{"formula": "LuGaAl2O6", "sg": "C2/m", "xc": "SevenNet-0+D3(BJ) (machine-learned potential)", "formation energy per atom [eV/atom]": -2.93}
{"formula": "Mo2WNbS8", "sg": "No. 8", "case": "under uniaxial strain of +1.2% in the [010] direction", "xc": "DFT (LDA)", "remark": "doubtful: the average over energy may be far from the value at the Fermi level itself, and can even change the other way", "mean density of states in a window of roughly ±0.4 eV centred on EF [states/eV per atom]": 0.233}
{"formula": "GaCuSSe", "sg": "No. 156", "case": "under uniaxial strain of -0.75% in the [0001] direction", "xc": "DFT (PBEsol)", "atomic volume [Å3/atom]": 20.2}
{"formula": "TaCrS4", "case": "isolated sheet", "xc": "DFT (r2SCAN)", "remark": "not the ground state", "vacuum work function [eV]": 5.87}
{"formula": "ScPb2SbO6", "sg": "Imm2", "case": "-1.6% biaxial strain in the (100) plane", "xc": "PET-MAD-S 1.6 (machine-learned potential)", "energy relative to the unstrained structure [meV per atom]": 5.326, "average in-plane normal stress (+ tensile, − compressive) [GPa]": -4.064}
{"formula": "Ta2Nb2AsBi3", "sg": "C2", "xc": "PET-OMAD-S (machine-learned potential)", "B0 [GPa]": 131}
{"formula": "MoWO6", "sg": "No. 99", "case": "+2.4% equibiaxial strain in (001)", "xc": "PET-OMat-S (machine-learned potential)", "atomic volume [Å3/atom]": 14.8}
{"formula": "sulvanite-type TaCu3S4", "xc": "DFT (PBE)", "remark": "without LO-TO splitting", "highest optical phonon frequency at Γ [cm-1]": 405, "expt.": "TaCu3S4 (P-43m): highest zone-centre phonon = 413 cm⁻¹ (nanostructure, Raman)"}